Calculated properties

## TiPtSi (F-43m)
DFT (PBEsol) results
volume: 16.6 Å³ per atom

## CdInGaTe4 (I-4)
PET-OMAD-S (machine-learned potential) results
volume: 32.6 Å³ per atom

## wurtzite CdS (P63mc), at 1 GPa
DFT (PBEsol) results
volume: 24.5 Å³ per atom
measured: CdS (P63mc) at ambient pressure: volume = 25.12 Å³/atom (diffraction)

## tetragonal In2GaAs3 (I-4m2)
PET-OMAD-S (machine-learned potential) results
volume: 26.3 Å³ per atom

## tetragonal NbSiAs (P4/nmm)
DFT (PBE) results
volume: 16.4 Å³ per atom
measured: volume = 16.04 Å³/atom (diffraction)

## otavite (cadmium carbonate)
DFT (PBEsol) results
volume: 11.5 Å³ per atom
measured: volume = 11.39 Å³/atom (diffraction)

## β-AgI (P63mc)
DFT (PBE) results
volume: 36.4 Å³ per atom
measured: volume = 34.03 Å³/atom (diffraction)

## In2GaN3 (P-3m1), +2% biaxial strain in the (0001) plane
DFT (PBEsol) results
volume: 11.8 Å³ per atom

## CsCl-type rhodium aluminide
r2SCAN+SOC results
volume: 13.2 Å³ per atom

## hexagonal Ti3Al (trititanium aluminide) (P6_3/mmc), pressure: 3 GPa
EAM (force field) results
volume: 16.8 Å³ per atom
measured: Ti3Al (P63/mmc) at ambient pressure: volume = 16.72 Å³/atom (300 K, diffraction)

## rock-salt CaO (Fm-3m), +3.6% biaxial strain in the (001) plane
rigid-ion Morse (force field) results
volume: 14.4 Å³ per atom
measured: unstrained CaO (Fm-3m): volume = 13.92 Å³/atom (298 K, diffraction)

## ZrGeO4 (I41/a)
PET-OMAD-S (machine-learned potential) results
volume: 10.4 Å³ per atom
measured: volume = 10.41 Å³/atom (diffraction)

## TiTaCN (P3m1)
DFT (PBEsol) results
volume: 10.2 Å³ per atom

## hexagonal diamond silicon
PET-OMat-S (machine-learned potential) results
volume: 20.4 Å³ per atom
measured: Si (Fd-3m): volume = 20.02 Å³/atom (300 K, diffraction)

## cubic ZrMo (Pm-3m)
DFT (PBEsol) results
volume: 18.0 Å³ per atom

## trigonal ordered Ge0.25Si0.75 (P3m1)
AM05 results
volume: 20.7 Å³ per atom

## orthorhombic ordered Hf0.25Ti0.75N (Cmmm)
DFT (PBEsol) results
volume: 9.9 Å³ per atom

## AuCu3-type LuPd3
rev-vdW-DF2 results
volume: 16.7 Å³ per atom
measured: volume = 16.43 Å³/atom (diffraction)

## tetragonal HfSiC2 (P-4m2)
DFT (r2SCAN) results
volume: 13.0 Å³ per atom

## trigonal BaAlGeH (P3m1), pressure: 2 GPa
MS2 results
volume: 20.5 Å³ per atom
measured: BaAlGeH (P3m1) at ambient pressure: volume = 21.32 Å³/atom (300 K, diffraction)

## trigonal GaAl2SbP2 (P3m1)
WC results
volume: 23.4 Å³ per atom

## tetragonal ordered In0.5Ga0.25Al0.25As (P-42m)
DFT (PBEsol) results
volume: 25.4 Å³ per atom

## antifluorite rubidium sulphide
DFT (PBEsol) results
volume: 37.5 Å³ per atom
measured: volume = 37.31 Å³/atom (diffraction)

## tetragonal ordered CdSe0.5Te0.5 (P-4m2)
PET-OMAD-S (machine-learned potential) results
volume: 31.1 Å³ per atom

## Sc2InAlN4 (R3m)
PET-MAD-S 1.6 (machine-learned potential) results
volume: 10.8 Å³ per atom

## hexagonal close-packed yttrium
DFT (PBE) results
volume: 32.7 Å³ per atom
measured: volume = 33.01 Å³/atom (diffraction)

## cubic YCu (Pm-3m)
DFT (PBEsol) results
volume: 20.1 Å³ per atom

## trigonal ordered Ga0.5Al0.5P (P3m1)
PBEsol+D3 results
volume: 20.3 Å³ per atom

## tetragonal ordered Mg0.5Zn0.5O (P4/mmm)
PET-OMat-S (machine-learned potential) results
volume: 9.9 Å³ per atom

## zinc-blende silicon carbide
vdW-DF-cx results
volume: 10.6 Å³ per atom
measured: volume = 10.35 Å³/atom (diffraction)

## defect chalcopyrite HgAl2Se4 (I-4)
DFT (LDA) results
volume: 24.4 Å³ per atom
measured: volume = 24.99 Å³/atom (diffraction)

## CsCl-type ScCu
PET-OMAD-S (machine-learned potential) results
volume: 16.5 Å³ per atom
measured: volume = 17.26 Å³/atom (diffraction)